{"formula": "monoclinic Al12 N18 Tl1 Y5", "sg": "Cm, monoclinic", "xc": "r2SCANh", "cell volume per atom [Å³ per atom]": 12.3}
{"formula": "FrRbS", "sg": "P-62m", "xc": "rev-vdW-DF2", "cell volume per atom [Å³ per atom]": 37.6}
{"formula": "orthorhombic Br2 Ge1", "sg": "Pnma, orthorhombic", "experiment": "Br2 Ge1 (P21/c): volume = 30.49 Å³/atom (diffraction)", "xc": "r2SCAN+rVV10", "cell volume per atom [Å³ per atom]": 32.8}
{"formula": "orthorhombic Bi1 Sc3 Si3 Zr1", "sg": "Cmcm, orthorhombic", "xc": "r2SCAN+rVV10", "cell volume per atom [Å³ per atom]": 19.9}
{"formula": "trigonal Au4 C3 Ti4", "sg": "P-3m1, trigonal", "xc": "r²SCAN", "cell volume per atom [Å³ per atom]": 13.7}
{"formula": "CaAl2Si2As2", "sg": "R-3m", "xc": "HSE06+D3", "cell volume per atom [Å³ per atom]": 21.4}
{"formula": "Na3BeZn2P3", "sg": "Cmcm", "xc": "r²SCAN", "cell volume per atom [Å³ per atom]": 18.9}
{"formula": "trigonal Bi6 C9 Ga1 Hf12", "sg": "P-31m, trigonal", "xc": "r²SCAN", "cell volume per atom [Å³ per atom]": 18.5}
{"formula": "hexagonal Bi2 Se3", "sg": "P63mc, hexagonal", "experiment": "Bi2 Se3 (R-3m): volume = 28.38 Å³/atom (diffraction)", "xc": "r2SCAN+rVV10", "cell volume per atom [Å³ per atom]": 29.3}
{"formula": "rhombohedral As2 Se3", "sg": "R3c, rhombohedral", "experiment": "As2 Se3 (P21/c): volume = 25.93 Å³/atom (diffraction)", "xc": "r2SCAN+D4", "cell volume per atom [Å³ per atom]": 29.1}
{"formula": "tetragonal Cs1 Pd2 Sb2", "sg": "I4/mmm, tetragonal", "xc": "r2SCAN+rVV10", "cell volume per atom [Å³ per atom]": 29.3}
{"formula": "Ca7LaW7SbO32", "sg": "P-4", "xc": "r²SCAN", "cell volume per atom [Å³ per atom]": 13.1}
{"formula": "triclinic Ga7 O28 Rh1 Ti8", "sg": "P1, triclinic", "xc": "r²SCAN", "cell volume per atom [Å³ per atom]": 12.3}
{"formula": "Ni2GeSi3", "sg": "P-4m2", "xc": "r²SCAN", "cell volume per atom [Å³ per atom]": 13.6}
{"formula": "rhombohedral Cd30 Ra1 S31", "sg": "R-3, rhombohedral", "xc": "r²SCAN", "cell volume per atom [Å³ per atom]": 20.7}
{"formula": "tetragonal Bi31 Gd1 O16 Se32", "sg": "P4mm, tetragonal", "xc": "r2SCAN+rVV10", "cell volume per atom [Å³ per atom]": 23.8}
{"formula": "MgRhP", "sg": "Pnma", "xc": "r²SCAN", "cell volume per atom [Å³ per atom]": 14.7}
{"formula": "orthorhombic Hf1 O4 Sn1", "sg": "Pmma, orthorhombic", "xc": "r²SCAN", "cell volume per atom [Å³ per atom]": 12.3}
{"formula": "cubic Co2 Sc1 Zn1", "sg": "Fm-3m, cubic", "xc": "r²SCAN", "cell volume per atom [Å³ per atom]": 13.4}
{"formula": "NaSnP", "sg": "P3m1", "xc": "r2SCAN+rVV10", "cell volume per atom [Å³ per atom]": 25.2}
{"formula": "CsLiWSe4", "sg": "I-4", "xc": "r2SCAN+rVV10", "cell volume per atom [Å³ per atom]": 30.9}
{"formula": "Chevrel-phase UMo6S8", "xc": "r²SCAN", "cell volume per atom [Å³ per atom]": 18.3}
{"formula": "rhombohedral Cs1 In16 Ni18 Rb1 Sb4", "sg": "R3m, rhombohedral", "xc": "r2SCAN+rVV10", "cell volume per atom [Å³ per atom]": 19.9}
{"formula": "trigonal Al1 Mo3 Ti2", "sg": "P-3m1, trigonal", "xc": "r²SCAN", "cell volume per atom [Å³ per atom]": 15.5}
{"formula": "monoclinic Ni1 O16 Ti7", "sg": "P21/m, monoclinic", "xc": "r2SCAN+U", "cell volume per atom [Å³ per atom]": 11.2}
{"formula": "SrNiO2", "sg": "Pmmm", "experiment": "SrNiO2 (Cmcm): volume = 14.34 Å³/atom (diffraction)", "xc": "r2SCAN+U", "cell volume per atom [Å³ per atom]": 13.4}
{"formula": "PbMg3Zn20O24", "sg": "R3", "xc": "HSE", "cell volume per atom [Å³ per atom]": 12.2}
{"formula": "PdAl2", "sg": "Fm-3m", "xc": "r²SCAN", "cell volume per atom [Å³ per atom]": 17.1}
{"formula": "trigonal Al3 C3 Y1", "sg": "P-31m, trigonal", "xc": "r²SCAN", "cell volume per atom [Å³ per atom]": 13.3}
{"formula": "tetragonal F2 In2 Mg6 O18 Sb2 Zn5", "sg": "I-4, tetragonal", "xc": "r²SCAN", "cell volume per atom [Å³ per atom]": 11.4}
{"formula": "In7Ga6SbP14", "sg": "R3", "xc": "r2SCANh", "cell volume per atom [Å³ per atom]": 23.4}
{"formula": "orthorhombic Ge1 Hf3 Si5", "sg": "F222, orthorhombic", "xc": "r²SCAN", "cell volume per atom [Å³ per atom]": 16.2}